{"compound": "In2AlGaSbAs3", "space_group": "Cm", "method": "GGA-PBEsol", "energy of formation [eV per atom]": -0.21}
{"compound": "MgHfGeO5", "space_group": "Cmc21", "method": "r2SCAN+D3(BJ)-ATM", "energy of formation [eV per atom]": -2.79}
{"compound": "La4Se3SCl4", "space_group": "Pm", "method": "HSE", "energy of formation [eV per atom]": -2.45}
{"compound": "Hf4PbGe", "space_group": "I422", "method": "MACE-MPA-0 (machine-learned potential)", "energy of formation [eV per atom]": -0.23}
{"compound": "VN2F4", "space_group": "P-1", "method": "r2SCAN+D3(BJ)", "energy of formation [eV per atom]": -2.17}
{"compound": "Pt10InGa", "space_group": "C2/m", "method": "OFR2", "energy of formation [eV per atom]": -0.26}
{"compound": "Pt2CoAl3", "space_group": "P4/mmm", "method": "MS0", "energy of formation [eV per atom]": -0.93}
{"compound": "Al3GaAsSb3", "space_group": "Pmm2", "method": "PET-MAD-S 1.6 (machine-learned potential)", "energy of formation [eV per atom]": -0.30}
{"compound": "BaMg2Zn2", "space_group": "I4/mmm", "method": "r²SCAN", "energy of formation [eV per atom]": -0.15}
{"compound": "Mg2Ni4AsP3", "space_group": "Amm2", "method": "GGA-PBEsol", "energy of formation [eV per atom]": -0.55}
{"compound": "Ga4TeSe3", "space_group": "Pm", "method": "PET-OMAD-S+D3(BJ) (machine-learned potential)", "energy of formation [eV per atom]": -0.44}
{"compound": "LaPdAs", "space_group": "I41md", "method": "GGA-PBEsol", "energy of formation [eV per atom]": -1.22}
{"compound": "ilmenite-type zinc metatitanate", "method": "HSE", "remark": "doubtful: it includes the strain energy of another functional's geometry", "energy of formation [eV per atom]": -2.57, "experiment": "formation enthalpy -309.1 kcal/mol (298 K)"}
{"compound": "HfCrN", "space_group": "P4/nmm", "method": "RPA@r2SCAN", "energy of formation [eV per atom]": -1.17}
{"compound": "TiPdNiAl", "space_group": "F-43m", "method": "HSE", "remark": "doubtful: it includes the strain energy of another functional's geometry", "energy of formation [eV per atom]": -0.73}
{"compound": "Sc4AsS3", "space_group": "I4/mmm", "method": "r²SCAN", "energy of formation [eV per atom]": -2.03}
{"compound": "K3Bi3Te2SSe3", "space_group": "Cm", "method": "r2SCAN+rVV10", "energy of formation [eV per atom]": -0.85}
{"compound": "Ti2Nb2N3", "space_group": "I4/mmm", "method": "HSE", "energy of formation [eV per atom]": -1.44}
{"compound": "Rb2SnF2Cl4", "space_group": "C2/m", "method": "GGA-PBEsol", "energy of formation [eV per atom]": -1.95}
{"compound": "Hg3ZnTe4", "space_group": "R3m", "method": "SevenNet-0 (machine-learned potential)", "energy of formation [eV per atom]": -0.25}
{"compound": "CsLiTe", "space_group": "P4/nmm", "method": "PET-OMAD-S (machine-learned potential)", "energy of formation [eV per atom]": -1.09}
{"compound": "sodium azide", "space_group": "R-3m", "system": "R-3m starting geometry", "method": "PET-OMAD-S+D3(BJ) (machine-learned potential)", "energy of formation [eV per atom]": -0.25, "experiment": "formation enthalpy 21.3 kJ/mol (at 298 K)"}
{"compound": "Cs2NaInBr4", "space_group": "P2/m", "method": "HSE", "energy of formation [eV per atom]": -1.57}
{"compound": "LaPtGe", "space_group": "P63/mmc", "method": "r²SCAN", "energy of formation [eV per atom]": -1.18}
{"compound": "CaRu2GeAs", "space_group": "I4mm", "method": "r2SCAN+SOC", "energy of formation [eV per atom]": -0.67}
{"compound": "Ag2ZnGeS4", "space_group": "Pc", "method": "PBEsol+D3(BJ)", "energy of formation [eV per atom]": -0.48, "experiment": "Ag2ZnGeS4 (phase not stated): formation enthalpy -448.9 kJ/mol, or -0.5816 eV/atom (298.15 K, from equilibrium with GeS, Ge and ZnS, extrapolated from about 500 K, EMF of galvanic cells)"}
{"compound": "Ti2PtAgAl2", "space_group": "P-6m2", "method": "HSE", "remark": "doubtful: it includes the strain energy of another functional's geometry", "energy of formation [eV per atom]": -0.58}
{"compound": "BaAl2Te2Se2", "space_group": "Pnc2", "method": "GGA-PBEsol", "energy of formation [eV per atom]": -1.07}
{"compound": "Ba2GaSi3", "space_group": "Pmm2", "method": "GGA-PBEsol", "energy of formation [eV per atom]": -0.47}
{"compound": "LaGd2In", "space_group": "P4/mmm", "method": "MACE-MPA-0 (machine-learned potential)", "remark": "not the ground state", "energy of formation [eV per atom]": -0.25}
{"compound": "Zr3Pt", "space_group": "Pm-3n", "method": "DFT-LDA", "energy of formation [eV per atom]": -0.62}
{"compound": "CdZn5SSe5", "space_group": "Pm", "method": "r²SCAN", "energy of formation [eV per atom]": -0.84}